## ClIO [#4]
r²SCAN+rVV10 results
formation energy: -0.2 eV per atom

## Ba₂Pt₄SSb₂ [#164]
DFT-PBEsol results
formation energy: -0.9 eV per atom

## NiPS4 [P-1]
DFT (r2SCAN) results
formation energy: -0.3 eV per atom

## Br₆NbRb [#82]
r²SCAN+rVV10 results
formation energy: -1.3 eV per atom

## CaO₂ (calcium dioxide) [#205]
r²SCAN+rVV10 results
formation energy: -2.1 eV per atom
experiment: CaO2 (C11, I4/mmm): formation enthalpy -652.7 kJ/mol (298.15 K)

## AlCsTe₂ [#119]
r²SCAN+rVV10 results
formation energy: -0.9 eV per atom

## BrK₃Se [#161]
r²SCAN+rVV10 results
formation energy: -1.5 eV per atom

## AgO₂Y [#194]
hybrid DFT (HSE06) results
formation energy: -2.4 eV per atom

## HfGeS [P4/nmm]
DFT-PBEsol results
formation energy: -1.2 eV per atom

## LaSi₄SrTc₄ [#123]
DFT (r2SCAN) results
formation energy: -0.5 eV per atom

## Tl2Pd5Se4S2 [C2/m]
DFT (r2SCAN) results
formation energy: -0.4 eV per atom

## ClHK₂ [#123]
r²SCAN+rVV10 results
formation energy: -1.3 eV per atom

## LaCrO3 [Pnma]
r²SCAN+U results
formation energy: -3.2 eV per atom
experiment: formation enthalpy -1536 kJ/mol (298.15 K, from solid-state cell emf measured at 875-1175 K)

## CaMgC6P [P3m1]
DFT (r2SCAN) results
formation energy: -0.3 eV per atom

## H₄LiPd₄ [#87]
DFT (r2SCAN) results
formation energy: -0.2 eV per atom

## BiPO4 [P21/m]
DFT (r2SCAN) results
formation energy: -2.1 eV per atom
experiment: BiPO4 (monoclinic, P21/c): formation enthalpy -1173 kJ/mol

## AlHSiSr [#156]
DFT (r2SCAN) results
formation energy: -0.5 eV per atom

## BrClNbO [#15]
DFT (r2SCAN) results
formation energy: -1.9 eV per atom

## MgBe2N2 [P-3m1]
hybrid DFT (HSE06) results
formation energy: -1.1 eV per atom

## Ni₄Sn₂Sr [#140]
DFT (r2SCAN) results
formation energy: -0.3 eV per atom

## Cl₂In₄Te₇ [#10]
r²SCAN+rVV10 results
formation energy: -0.6 eV per atom

## Zr6OsBi2 [P-6]
DFT (r2SCAN) results
formation energy: -0.4 eV per atom

## AuMgSr [#62]
DFT (r2SCAN) results
formation energy: -0.6 eV per atom

## KMnP [#129]
DFT (r2SCAN) results
formation energy: -0.7 eV per atom